Calculated properties

* titanium(IV) sulfide (P-3m1, trigonal), under biaxial strain of +3% in the (0001) plane: r2SCAN+rVV10 (remark: doubtful) N(E) within ~0.2 eV of EF 0.078 states/eV per atom
* ZnSnN2 (P-6m2): r2SCAN N(E) within ~0.2 eV of EF 0.192 states/eV per atom
* SnRuSr2O6 (I4/m, tetragonal), under biaxial strain of -1.6% in the (001) plane: PBEsol N(E) within ~0.2 eV of EF 0.505 states/eV per atom, spin polarization around the Fermi energy -99.57 %, maximum local spin moment 1.371 μ_B, E_strain 6.193 meV atom⁻¹, mean in-plane stress σ∥ (positive = tensile) -4.710 GPa
* SnPdCuAg (R3m, rhombohedral), at a pressure of 3 GPa: PBEsol+D3(BJ) N(E) within ~0.2 eV of EF 0.332 states/eV per atom
* Al3Ga2N4As (Imm2, orthorhombic): LDA N(E) within ~0.2 eV of EF 0.119 states/eV per atom
* Hf2CoPt3Si4 (P-4m2): PBE N(E) within ~0.2 eV of EF 0.550 states/eV per atom, spin polarization around the Fermi energy 0.85 %, maximum local spin moment 0.654 μ_B
* TaTiSn2O6 (Pmm2, orthorhombic): LDA (remark: doubtful: a missing or small moment may come from starting with too little spin, or none) N(E) within ~0.2 eV of EF 0.302 states/eV per atom
* Bi2Sn2Ni3 (Cm, monoclinic), uniaxial strain ε = -2% along [100]: optB86b-vdW N(E) within ~0.2 eV of EF 0.504 states/eV per atom
* Sn2GeSi (R3m, rhombohedral): LDA N(E) within ~0.2 eV of EF 0.185 states/eV per atom, mean magnitude of the group velocity on the Fermi surface 5.074 10⁵ m/s
* SbAl2PAs2 (Imm2): PBE (remark: doubtful) N(E) within ~0.2 eV of EF 0.147 states/eV per atom
* NbSiAs (P4/nmm, tetragonal): PBE N(E) within ~0.2 eV of EF 0.209 states/eV per atom
* Co2Au3In3 (P3m1), -3% uniaxial strain along [0001]: r2SCAN+rVV10 N(E) within ~0.2 eV of EF 0.509 states/eV per atom, spin polarization around the Fermi energy -27.38 %, maximum local spin moment 2.057 μ_B
* γ′-PdFe3N, under biaxial strain of +1.5% in the (001) plane: PBEsol N(E) within ~0.2 eV of EF 0.883 states/eV per atom, spin polarization around the Fermi energy -60.48 %, maximum local spin moment 2.585 μ_B, mean in-plane stress σ∥ (positive = tensile) 5.558 GPa
* rock salt hafnium mononitride (Fm-3m, cubic): AM05 N(E) within ~0.2 eV of EF 0.297 states/eV per atom, mean magnitude of the group velocity on the Fermi surface 11.10 10⁵ m/s, VRH shear modulus G 169.4 GPa, E_Hill 426.2 GPa, C11 654.0 GPa, C12 113.6 GPa; vs observed: shear modulus = 202 GPa (cubic), Young's modulus = 498 GPa (rock salt, orientation average from single-crystal elastic constants), C11 = 679 GPa (295 K, neutron scattering), C12 = 119 GPa (rock salt)
* body-centered cubic strontium, biaxially strained by +1.6% in the (001) plane, cell otherwise fixed: PBEsol+D3(BJ) N(E) within ~0.2 eV of EF 1.198 states/eV per atom
* InGaSb2 (Pmmn), at 8 GPa: PBEsol N(E) within ~0.2 eV of EF 0.408 states/eV per atom
* MoZrSi (P-62m, hexagonal): PBEsol N(E) within ~0.2 eV of EF 1.042 states/eV per atom
* GeSi2C2Sn (Imm2): WC N(E) within ~0.2 eV of EF 0.257 states/eV per atom
* C49 hafnium digermanide, sheared by +3% between the [010] and [001] axes: PW91 N(E) within ~0.2 eV of EF 0.243 states/eV per atom
* PdCo3Si4 (R3, rhombohedral): LAK N(E) within ~0.2 eV of EF 0.426 states/eV per atom
* VNiN2Br2 (P-6m2, hexagonal), in the FeVN2Br2 lattice: PBEsol N(E) within ~0.2 eV of EF 0.868 states/eV per atom, spin polarization around the Fermi energy -22.07 %, maximum local spin moment 1.215 μ_B
* GaBSb2 (R3m): PW91 (remark: doubtful) N(E) within ~0.2 eV of EF 0.045 states/eV per atom
* CrWTaC (P-3m1, trigonal), uniaxial [0001] strain of +2.4%, laterally clamped: r2SCAN N(E) within ~0.2 eV of EF 0.780 states/eV per atom
* niobium mononitride (P63mc, hexagonal): MS2 N(E) within ~0.2 eV of EF 0.272 states/eV per atom, mean magnitude of the group velocity on the Fermi surface 3.210 10⁵ m/s
* elemental rubidium (Im-3m, cubic): PBE N(E) within ~0.2 eV of EF 0.903 states/eV per atom, mean magnitude of the group velocity on the Fermi surface 7.318 10⁵ m/s
* tellurium (Pm-3m, cubic), at a pressure of 4.5 GPa: LDA N(E) within ~0.2 eV of EF 0.528 states/eV per atom
* Pt2GaSb (Pmn21), +2.4% biaxial strain in the (001) plane: TPSS N(E) within ~0.2 eV of EF 0.267 states/eV per atom
* CuLi4AsF3 (P6/mmm, hexagonal), uniaxial strain ε = +1.5% along [0001]: LDA N(E) within ~0.2 eV of EF 0.450 states/eV per atom
* Au5Pt3 (P4mm, tetragonal), in the Ni3Au5 lattice: LDA N(E) within ~0.2 eV of EF 0.640 states/eV per atom
* PtIr2Al6 (Pmmm), -0.5% biaxial strain in the (001) plane: PBE N(E) within ~0.2 eV of EF 0.388 states/eV per atom
* NbSSe, 2D sheet: PBEsol N(E) within ~0.2 eV of EF 0.889 states/eV per atom, average in-plane Young's modulus of the sheet 90.42 N/m
* Si4CSn3 (Pm, monoclinic), uniaxial strain ε = +0.8% along [100]: LDA N(E) within ~0.2 eV of EF 0.219 states/eV per atom